| Compound | Symmetry | Case | Theory | Result | experiment |
|---|---|---|---|---|---|
| Nb2TaHf2C5 | C2/m | shear strain of +2.25% between the [100] and [010] directions | r2SCAN meta-GGA | calculated electronic band gap 0.00 eV | - |
| AuTh | Cmcm | - | MACE-MPA-0 (machine-learned potential) | Voigt–Reuss–Hill shear modulus 15.26 GPa; VRH Young's modulus 43.24 GPa; VRH Poisson's ratio 0.417; speed of sound (longitudinal, polycrystalline) 2.816 km/s; S-wave velocity of the polycrystalline material 1.064 km/s; θ_D^el 120.7 K | - |
| Ag6InSn | P4/mmm | - | MACE-MPA-0 (machine-learned potential) | enthalpy of formation -0.03 eV/atom | - |
| HfZr3WC5 | R3m | - | PET-OMAD-S (machine-learned potential) | lowest zone-center optical phonon frequency (negative if imaginary) 87.42 cm^-1 | - |
| ZrHfBa2O6 | P4/mmm | - | SCAN | calculated electronic band gap 3.82 eV | - |
| PdPtSi2 | Pmn21 | -1.5% uniaxial deformation along [100] | DFT-LDA | mean density of states in a window of roughly ±0.2 eV centred on E_F 0.281 states/eV per atom | - |
| CuPr2S4 | I4/mmm | - | DFT (PBEsol) | calculated electronic band gap 0.00 eV | - |
| InS | R3m | on the lattice of InSe | r2SCAN+D3(BJ) | average nearest-neighbor distance 2.566 Å; average distance from the S site to its 3 nearest neighbors 2.566 Å | - |
| Pd2IrCo2Si5 | P4mm | P = 6 GPa | DFT (PBE) | mean density of states in a window of roughly ±0.2 eV centred on E_F 0.560 states/eV per atom | - |
| Cu2SnS3 | Cc | -1% biaxial strain in the (001) plane | PW91 | volume 20.6 Å3/atom | unstrained Cu2SnS3 (Cc): volume 20.06 Å³/atom (293 K, diffraction) |
| Al3Sc2InN6 | Amm2 | - | PET-OMAD-S+D3(BJ) (machine-learned potential) | lowest zone-center optical phonon frequency (negative if imaginary) 83.35 cm^-1 | - |
| InI | - | sheet, +1.6% in-plane biaxial strain | HSEsol | electron affinity 2.65 eV | - |
| NiTaH | Amm2 | - | MACE-MPA-0 (machine-learned potential) | volume 10.2 Å3/atom | - |
| La2TaNbN4 | P-6m2 | - | DFT (PBE) | mean density of states in a window of roughly ±0.2 eV centred on E_F 0.147 states/eV per atom | - |
| Ni3Fe2Mn | Pmmm | (100) biaxial strain, ε = +1.5% | DFT (PBEsol) | lattice parameter a 2.438 Å; cell length b 3.600 Å; c 7.484 Å; density ρ 8.662 g/cc; average nearest-neighbor distance 2.438 Å; shortest center-to-vertex distance in the Mn coordination polyhedron 2.438 Å | - |
| CdPb4S5 | P-6m2 | - | PET-OMat-S (machine-learned potential) | volume 31.6 Å3/atom | - |
| Ga5In3TeSe7 | Cm | (100) biaxial strain, ε = +0.8% | MACE-MPA-0+D3(BJ) (machine-learned potential) | strain energy 1.021 meV/atom; average in-plane stress (σ_xx + σ_yy)/2 (tensile > 0) 0.735 GPa | - |
| Ta2AlLuO8 | P2 | - | mBJ | calculated direct band gap 5.093 eV | - |
| GeSi2 | C2/c | (001) biaxial strain, ε = -3.6% | PET-OMAD-S (machine-learned potential) | strain energy 33.26 meV/atom; average in-plane stress (σ_xx + σ_yy)/2 (tensile > 0) -7.477 GPa | - |
| ordered InAs0.75Sb0.25 | Cm | - | DFT (PBEsol) | enthalpy of formation -0.14 eV/atom | - |
| Co3Li2SbO8 | R-3m | - | vdW-DF-cx | calculated direct band gap 0.694 eV | - |
| TaCu2TlS4 | Ama2 | (001) biaxial strain, ε = -1.2% | DFT (PBEsol) | harmonic average of the effective mass of holes over crystal directions 1.010 m_0; strain energy 1.155 meV/atom; average in-plane stress (σ_xx + σ_yy)/2 (tensile > 0) -0.582 GPa | - |
| Mo2TiWTe8 | Pm | (010) biaxial strain, ε = +1.5% | PBE+D3(BJ) | distance from Ti to its farthest first-shell neighbor 2.960 Å; strain component in the direction normal to (010) -1.070 % | - |
| Cs2FCl | R-3m | ε_biax = +2.4% in the (0001) plane, all other strains zero | HSE06@PBE | calculated electronic band gap 6.23 eV | - |
| Na2H2OS | Pm | - | DFT (PBE) | d_avg (Na site to first-shell neighbours) 2.336 Å | - |
| Pd3Rb2Se4 | Fddd | -0.5% uniaxial deformation along [010] | LAK | calculated direct band gap 1.295 eV | - |
| cubic TiBaO3 | - | - | DFT (PBEsol) | calculated electronic band gap 1.74 eV | band gap 3.41 eV (thermal gap from high-temperature equilibrium conductivity (above 600 C), conductivity minimum vs PO2) |
| Ag2CuSn | P-6m2 | - | PET-MAD-S 1.6 (machine-learned potential) | Voigt–Reuss–Hill shear modulus 18.08 GPa; VRH Young's modulus 50.53 GPa; stiffness matrix element C11 103.7 GPa; stiffness matrix element C12 74.31 GPa; stiffness matrix element C13 66.39 GPa; stiffness matrix element C33 119.4 GPa | - |
| ordered In0.75Al0.25As | Cm | Cm atomic arrangement with 46% mixed pairs | DFT-LDA | volume 26.1 Å3/atom | - |
| Ti3Co3GeSi2 | P-62m | at 12 GPa | DFT (PBEsol) | volume 12.2 Å3/atom | - |
| InTlP2 | P4/mmm | - | DFT (PBEsol) | enthalpy of formation 0.20 eV/atom | - |
| Ga2AlN3 | Cm | - | HSE06@PBE | calculated electronic band gap 3.75 eV | Ga2AlN3 (alloy, P63mc): band gap 4.09 eV (film, photoluminescence peak) |